r2SCAN+D3(BJ) run on In8TeSSe6 (Cm), -1.6% biaxial strain in the (100) plane finished: lattice parameter a = 35.07 Å, b-axis length = 3.977 Å, c-axis lattice parameter = 6.876 Å, calculated density = 5.480 g/cm³, mean distance to the closest neighbouring atom = 2.621 Å, minimum distance from In to its nearest neighbors = 2.536 Å
PBEsol run on Nb₂O₁₀TaV (Amm2), +2% (100) biaxial strain finished: lattice parameter a = 7.001 Å, b-axis length = 7.168 Å, c-axis lattice parameter = 9.441 Å, calculated density = 4.050 g/cm³, mean distance to the closest neighbouring atom = 1.818 Å, minimum distance from O to its nearest neighbors = 1.717 Å
PBE run on CsIKNO₈ (I4̄m2) finished: lattice parameter a = 5.835 Å, c-axis lattice parameter = 13.78 Å, calculated density = 3.121 g/cm³, mean distance to the closest neighbouring atom = 1.818 Å
PBE run on GaB5P6 (Cm), +1.5% biaxial strain in the (001) plane finished: lattice parameter a = 17.60 Å, b-axis length = 3.339 Å, c-axis lattice parameter = 5.482 Å, calculated density = 3.193 g/cm³, mean distance to the closest neighbouring atom = 2.014 Å, minimum distance from P to its nearest neighbors = 1.943 Å
r2SCAN+rVV10 run on CuO (Cmce), +2.4% (001) biaxial strain finished: lattice parameter a = 4.001 Å, b-axis length = 5.321 Å, c-axis lattice parameter = 7.718 Å, calculated density = 6.431 g/cm³, mean distance to the closest neighbouring atom = 1.933 Å, minimum distance from O to its nearest neighbors = 1.933 Å [experiment: unstrained CuO (tenorite, C2/c): density = 6.509 g/cm³ (299 K, X-ray density)]
PBE run on CdClHO (P6₃mc) finished: lattice parameter a = 3.730 Å, c-axis lattice parameter = 10.69 Å, calculated density = 4.251 g/cm³, mean distance to the closest neighbouring atom = 1.752 Å [experiment: a = 3.67, c = 10.29 Å (E0_3 type)]
PBE run on ordered Ga₀.₅Al₀.₅N (Cm), +2.4% (001) biaxial strain finished: lattice parameter a = 11.93 Å, b-axis length = 3.249 Å, c-axis lattice parameter = 7.412 Å, calculated density = 4.486 g/cm³, mean distance to the closest neighbouring atom = 1.937 Å, minimum distance from N to its nearest neighbors = 1.906 Å
PBE run on GeO₃Sr (R32), at 15 gigapascals finished: lattice parameter a = 5.596 Å, c-axis lattice parameter = 13.19 Å, calculated density = 5.802 g/cm³, mean distance to the closest neighbouring atom = 1.997 Å, minimum distance from O to its nearest neighbors = 1.919 Å, d_max from O to its first coordination shell = 1.962 Å [experiment: GeO3Sr (triclinic, P-1) at ambient pressure: density = 4.47 g/cm³ (direct density measurement)]
r2SCAN run on Cu₃Ni₃Sn₂ (Pmm2), +1% (100) biaxial strain finished: lattice parameter a = 4.227 Å, b-axis length = 5.430 Å, c-axis lattice parameter = 4.655 Å, calculated density = 9.390 g/cm³, mean distance to the closest neighbouring atom = 2.584 Å, minimum distance from Ni to its nearest neighbors = 2.586 Å
PBE+U run on Ca₂CrGaO₅ (Ima2) finished: lattice parameter a = 14.51 Å, b-axis length = 5.704 Å, c-axis lattice parameter = 5.454 Å
PBE+U run on AsFeO₄Rb (Pna2₁) finished: lattice parameter a = 9.290 Å, b-axis length = 9.681 Å, c-axis lattice parameter = 5.683 Å
PBE+D3(BJ) run on AgBiBr₄ (R3̄m) finished: lattice parameter a = 4.290 Å, c-axis lattice parameter = 32.44 Å, calculated density = 6.133 g/cm³, mean distance to the closest neighbouring atom = 2.910 Å
PBE run on Ba₂BiS₆Sb (C2/m) finished: lattice parameter a = 12.49 Å, b-axis length = 7.199 Å, c-axis lattice parameter = 7.445 Å, calculated density = 4.786 g/cm³, mean distance to the closest neighbouring atom = 2.688 Å, conventional unit-cell parameter β = 124.2 degrees
r2SCAN run on AlGa₂InN₃P (Pm) finished: lattice parameter a = 5.626 Å, b-axis length = 3.431 Å, c-axis lattice parameter = 5.888 Å, calculated density = 5.176 g/cm³, mean distance to the closest neighbouring atom = 2.013 Å, conventional unit-cell parameter β = 91.19 degrees
PBE run on bcc Fe finished: lattice parameter a = 2.829 Å, calculated density = 8.192 g/cm³, mean distance to the closest neighbouring atom = 2.450 Å [experiment: a = 2.93 Å (bcc, highest-temperature allotrope), density = 7870 kg/m³, or 7.87 g/cm³ (at STP)]
PBEsol run on Cr3Se4 (C2/m), no spin finished: lattice parameter a = 12.61 Å, b-axis length = 3.160 Å, c-axis lattice parameter = 6.004 Å, calculated density = 7.229 g/cm³, mean distance to the closest neighbouring atom = 2.386 Å [experiment: Cr3Se4 (C2/m): b = 3.607 Å (diffraction, on the paper's own axes); Cr3Se4 (monoclinic, NiAs-related, C2/m): density = 5.818 g/cm³ (X-ray density, X-ray diffraction)]